crystal  symmetry  case  method  remark  result  experiment
tetragonal calcium lanthanum cobalt arsenide (CaLaCo4As4)  P4/mmm  -  PBEsol  -  a-axis lattice constant 3.964 angstrom; c 10.32 angstrom; density 7.317 g/cm³; mean NN distance 2.468 angstrom; separation of the closest pair of atoms 2.298 angstrom  -
orthorhombic barium tin zinc antimonide (BaSnZnSb2)  Cmc2_1  -  r2SCAN  -  a-axis lattice constant 4.762 angstrom; cell length b 17.84 angstrom; c 7.483 angstrom; density 5.903 g/cm³; mean NN distance 2.964 angstrom; mean bond length at the Ba site for 11-fold coordination 3.740 angstrom  -
monoclinic Pb2SeTe  P2/m  substitutional I on the Se site (site 2 of 2), 1 in 6  r2SCAN  -  a-axis lattice constant 7.820 angstrom; cell length b 4.580 angstrom; c 11.04 angstrom; ⟨d⟩ from the doped site to its 6 NNs 3.406 angstrom; relative change in volume per atom 2.728 %  -
rhombohedral Sb2Se2Te  R-3m  substitutional Fe on the Sb site, 1 in 14  r2SCAN+rVV10  -  a-axis lattice constant 4.097 angstrom; c 29.38 angstrom; ⟨d⟩ from the doped site to its 6 NNs 2.734 angstrom; relative change in volume per atom -1.394 %  -
rhombohedral Mg2NiCu3 intermetallic  R-3m  substitutional Zn on the Mg site, 1 in 8  r2SCAN  -  a-axis lattice constant 4.830 angstrom; c 12.06 angstrom; ⟨d⟩ from the doped site to its 16 NNs 2.861 angstrom; relative change in volume per atom -1.182 %  -
cubic RuRh3 intermetallic  Pm-3m  -  r2SCAN  -  a-axis lattice constant 3.794 angstrom  -
rhombohedral GeBi2Te4  R-3m  substitutional Be on the Ge site, 1 in 4  r2SCAN+rVV10  -  a-axis lattice constant 4.346 angstrom; c 41.78 angstrom; ⟨d⟩ from the doped site to its 6 NNs 2.954 angstrom; relative change in volume per atom 0.368 %  -
orthorhombic gadolinium tin oxide (Gd3SnO)  C222  substitutional Si on the Sn site, 1 in 6  PBEsol  -  a-axis lattice constant 6.720 angstrom; cell length b 6.726 angstrom; c 4.720 angstrom; ⟨d⟩ from the doped site to its 12 NNs 3.303 angstrom; relative change in volume per atom -1.130 %  -
tetragonal Pt2CuGa intermetallic  I4/mmm  -  r2SCAN  -  a-axis lattice constant 3.998 angstrom; c 6.971 angstrom  -
cubic scandium gallium nitride (Sc6Ga2N)  Fm-3m  substitutional Cd on the Ga site, 1 in 8  r2SCAN  -  a-axis lattice constant 8.799 angstrom; ⟨d⟩ from the doped site to its 12 NNs 3.145 angstrom; relative change in volume per atom 0.817 %  -
rhombohedral molybdenum nitride (Mo3N2)  R-3m  substitutional P on the N site, 1 in 14  r2SCAN  -  a-axis lattice constant 2.878 angstrom; c 24.01 angstrom; ⟨d⟩ from the doped site to its 6 NNs 2.321 angstrom; relative change in volume per atom 2.478 %  -
trigonal platinum silicide (Pt2Si)  P31m  substitutional Mg on the Si site (site 1 of 2), 1 in 9  PBEsol  -  a-axis lattice constant 6.559 angstrom; c 3.516 angstrom; ⟨d⟩ from the doped site to its 9 NNs 2.596 angstrom; relative change in volume per atom 1.263 %  -
hexagonal Ti4C2SbP  P-6m2  -  r2SCAN  -  a-axis lattice constant 3.208 angstrom; c 12.33 angstrom; density 5.566 g/cm³; mean NN distance 2.296 angstrom; separation of the closest pair of atoms 2.147 angstrom  -
Ba3Ir4Ge4  I-42m  -  r2SCAN  -  a-axis lattice constant 7.865 angstrom; c 7.865 angstrom  -
tetragonal calcium copper gallium silicide (Ca2Cu4GaSi3)  P-4m2  -  r2SCAN  -  a-axis lattice constant 4.016 angstrom; c 10.08 angstrom  -
rhombohedral As4Se3  R-3m  -  r2SCAN+D3(BJ)  -  a-axis lattice constant 3.749 angstrom; c 39.39 angstrom  -
orthorhombic PbN2S2  P2_12_12_1  substitutional Cl on the S site (1-fold site), 1 in 16  r2SCAN+rVV10  -  a-axis lattice constant 4.172 angstrom; cell length b 7.591 angstrom; c 12.38 angstrom; d_avg (doped site to nearest atom) 1.744 angstrom; relative change in volume per atom 0.288 %  -
chalcopyrite AlCuS2  I-42d  substitutional W on the Al site, 1 in 8  r2SCAN  -  a-axis lattice constant 5.294 angstrom; c 10.54 angstrom; ⟨d⟩ from the doped site to its 4 NNs 2.321 angstrom; relative change in volume per atom 0.554 %  -
hexagonal Pt3In2 intermetallic  P6_3/mmc  substitutional Hg on the In site (site 2 of 3), 1 in 16  r2SCAN  -  a-axis lattice constant 5.607 angstrom; c 13.88 angstrom; ⟨d⟩ from the doped site to its 6 NNs 2.788 angstrom; relative change in volume per atom 0.162 %  -
half-Heusler RhZrSb  -  substitutional Hf on the Zr site, 1 in 8  r2SCAN  -  a-axis lattice constant 6.293 angstrom; ⟨d⟩ from the doped site to its 4 NNs 2.711 angstrom; relative change in volume per atom -0.235 %  -
tetragonal Si6Ge5Sn  P-4m2  -  r2SCAN  -  a-axis lattice constant 3.972 angstrom; c 16.89 angstrom  -
scheelite-type PrAsO4  -  -  PBEsol  -  a-axis lattice constant 5.121 angstrom; c 11.46 angstrom; density 6.182 g/cm³; mean NN distance 1.830 angstrom  a = 5.126 Å (X-ray diffraction)
MnAl  P4/mmm  Ni substituting for Mn, 6.25% Ni  PBEsol  -  a-axis lattice constant 2.735 angstrom; c 3.382 angstrom; ⟨d⟩ from the doped site to its 12 NNs 2.616 angstrom; relative change in volume per atom -0.885 %  -
tetragonal zirconium tantalum niobium nitride (ZrTa2NbN4)  P4mm  substitutional Hf on the Zr site, 1 in 4  r2SCAN  -  a-axis lattice constant 3.107 angstrom; c 9.086 angstrom; ⟨d⟩ from the doped site to its 6 NNs 2.224 angstrom; relative change in volume per atom -0.211 %  -
Ba2SrMg  P4mm  -  r2SCAN  -  a-axis lattice constant 4.327 angstrom; c 11.14 angstrom  -
rhombohedral GeSi13  R3  -  r2SCAN  -  a-axis lattice constant 10.21 angstrom; c 9.453 angstrom  -
rhombohedral actinium thallium selenide (AcTlSe2)  R-3m  -  HSE06  -  a-axis lattice constant 4.560 angstrom; c 23.10 angstrom; density 7.058 g/cm³; mean NN distance 3.194 angstrom; separation of the closest pair of atoms 3.119 angstrom  -
orthorhombic gadolinium scandium oxide (GdScO3)  Pnma  substitutional Er on the Gd site, 1 in 8  PBEsol  -  a-axis lattice constant 5.710 angstrom; cell length b 7.893 angstrom; c 5.437 angstrom; ⟨d⟩ from the doped site to its 8 NNs 2.471 angstrom; relative change in volume per atom -0.352 %  -
monoclinic Sn3GeO8  Cm  -  HSE06  -  a-axis lattice constant 14.55 angstrom; cell length b 3.107 angstrom; c 10.34 angstrom  -
monoclinic yttrium vanadium oxide (Y2V2O7)  C2/m  substitutional N on the O site (site 3 of 3), 1 in 21  r2SCAN  -  a-axis lattice constant 6.735 angstrom; cell length b 9.379 angstrom; c 5.106 angstrom; d_avg (doped site to nearest atom) 1.681 angstrom; relative change in volume per atom 0.001 %  -
scheelite-type VScO4  -  substitutional Zn on the vanadium site, 1 in 4  r2SCAN  -  a-axis lattice constant 4.926 angstrom; c 10.56 angstrom; ⟨d⟩ from the doped site to its 4 NNs 1.935 angstrom; relative change in volume per atom 2.564 %  -
tetragonal YV4Fe8 intermetallic  I4/mmm  substitutional Ta on the vanadium site, 1 in 8  PBEsol  doubtful  a-axis lattice constant 8.344 angstrom; c 4.657 angstrom; ⟨d⟩ from the doped site to its 14 NNs 2.711 angstrom; relative change in volume per atom 1.421 %  -